Simulation summary

rocksalt ZrN was studied in HSE06+D3, where its elastic stiffness coefficient c$_{33}$ equals 645 GPa, its elastic stiffness coefficient c$_{44}$ equals 136 GPa and its elastic stiffness coefficient c$_{66}$ equals 136 GPa. As measured, it has a C44 of 138 GPa (rock salt). Within PBE+D3, C15 GdAl$_{2}$ is found to have an elastic stiffness coefficient c$_{33}$ of 178 GPa, an elastic stiffness coefficient c$_{44}$ of 65.5 GPa and an elastic stiffness coefficient c$_{66}$ of 65.5 GPa. When it is measured, the C44 is 64.61 GPa (4 K, measured elastic constants). β-K$_{2}$SO$_{4}$ was studied in revTPSS, where its elastic stiffness coefficient c$_{33}$ equals 43.4 GPa, its elastic stiffness coefficient c$_{44}$ equals 8.6 GPa and its elastic stiffness coefficient c$_{66}$ equals 16.8 GPa. marcasite-type FeSe$_{2}$ [Pnnm] was studied in PBE, where its elastic stiffness coefficient c$_{33}$ equals 233 GPa, its elastic stiffness coefficient c$_{44}$ equals 70.3 GPa and its elastic stiffness coefficient c$_{66}$ equals 112 GPa.